Computed values

| Crystal | Space group | System | experiment | Functional | Remark | Result |
|---|---|---|---|---|---|---|
| Cu2Al2SeS3 | C2 | +1% uniaxial strain along [010] | - | hybrid DFT (HSE06) | - | unit-cell edge length a 11.84 Å; b 5.460 Å; c-axis lattice parameter 5.403 Å; calculated density 3.793 g/cm³; ⟨dNN⟩ 2.298 Å; smallest first-neighbour distance of selenium 2.381 Å |
| TaZnAl2 | I-4m2 | at the lattice parameters of WZnAl2 | - | DFT-PBEsol | - | mean density of states in a window of roughly ±0.2 eV centred on EF 0.347 states/eV per atom; avg. Fermi velocity vF 5.376 10⁵ m/s; orientationally averaged unscreened plasma frequency 4.449 eV; Drude ħω_p (ab-plane component) 4.428 eV; intraband plasma frequency ωp (E ∥ c) 4.492 eV; product of resistivity and electron mean free path, averaged over directions 14.69 10⁻¹⁶ Ω m² |
| CuInI4 | I-4 | - | - | PET-OMat-S+D3(BJ) (machine-learned potential) | - | cell volume per atom 36.5 Å³ per atom |
| ordered Cd0.5Mg0.5S0.75Se0.25 | Pmm2 | at 1 GPa | - | DFT-PBEsol | - | cell volume per atom 24.0 Å³ per atom |
| MgSiF6 | Fm-3m | - | - | DFT-PBEsol | doubtful | hole eff. mass (directional harmonic avg.) 2.743 m_e |
| KN3 | R-3m | - | KN3 (I4/mcm): volume 16.62 Å³/atom (diffraction) | SCAN+rVV10 | - | cell volume per atom 19.5 Å³ per atom |
| Sn3S2Te4 | P3m1 | - | - | DFT (LDA) | - | mean density of states in a window of roughly ±0.2 eV centred on EF 0.637 states/eV per atom |
| ScKTe2 | P-421m | - | - | MS-B86bl | - | formation energy per atom -1.06 eV atom⁻¹ |
| RuPt | P4/mmm | - | - | SCAN | - | mean density of states in a window of roughly ±0.2 eV centred on EF 1.197 states/eV per atom; avg. Fermi velocity vF 5.346 10⁵ m/s |
| CaRhN | P4_2/mmc | - | - | HISS | - | mean density of states in a window of roughly ±0.4 eV centred on EF 0.259 states/eV per atom |
| SrRhGe3 | I4mm | at 5 GPa | - | SevenNet-0 (machine-learned potential) | - | cell volume per atom 19.6 Å³ per atom |
| ordered LiCl0.75Br0.25 | Pm-3m | -1.2% equibiaxial strain in (001) | - | PET-OMat-S (machine-learned potential) | - | lowest zone-centre optic mode frequency (negative when imaginary) 59.65 cm^-1 |
| RbAuSeTe2 | C2/c | - | - | DFT (r2SCAN) | - | cell volume per atom 35.8 Å³ per atom |
| ZrMn2O6 | P-31m | - | - | r²SCAN0 | not the ground state | net magnetization 0.67 μ_B/atom |
| AuSbSn | F-43m | - | - | N12 | - | calculated E_gap 0.00 eV |
| LuWN3 | Pm | - | - | hybrid DFT (HSE06) | - | me* 0.32 m_e |
| AuPS2 | Cm | uniaxially strained by +2.4% along [001] | - | r²SCAN+D3(BJ) | without LO-TO splitting | highest-frequency Γ mode without LO–TO splitting 676 cm^-1 |
| ordered AuAlSe0.5S1.5 | P1 | - | - | SevenNet-0 (machine-learned potential) | - | modulus of rigidity (Hill average) 28.76 GPa; VRH-averaged elastic modulus E 75.13 GPa; highest Gamma-point phonon wavenumber of the calculated cell 372.6 cm^-1; E_mix (ref. AuAlS2 and AuAlSe2, both P2/c) 4.811 meV atom⁻¹; Hill-averaged Poisson ratio 0.306; longitudinal sound speed in the polycrystalline material 3.999 km s⁻¹ |
| In3P2As | Cm | - | - | PET-MAD-S 1.6+D3(BJ) (machine-learned potential) | - | ΘD (elastic) 260.3 K |
| cubic SrSi2 | - | - | bulk modulus 50.3 GPa (SrSi2 type) | DFT (r2SCAN) | - | bulk modulus 64 GPa |
| Na5Al2 | R-3m | - | - | DFT-PBEsol | - | mean density of states in a window of roughly ±0.2 eV centred on EF 0.492 states/eV per atom; modulus of rigidity (Hill average) 7.52 GPa; VRH-averaged elastic modulus E 19.68 GPa; elastic tensor component C11 35.53 GPa; elastic tensor component C12 9.17 GPa; elastic tensor component C13 4.88 GPa |
| Hf2SnSiO8 | I-4m2 | - | - | MACE-MPA-0 (machine-learned potential) | - | formation energy per atom -2.91 eV atom⁻¹ |
| Sc2CdGa | Fm-3m | at the lattice parameters of Sc2ZnGa | - | DFT (r2SCAN) | without LO-TO splitting | highest-frequency Γ mode without LO–TO splitting 253 cm^-1 |
| Pd2Cu | I4/mmm | - | - | DFT-PBEsol | without LO-TO splitting | highest-frequency Γ mode without LO–TO splitting 229 cm^-1 |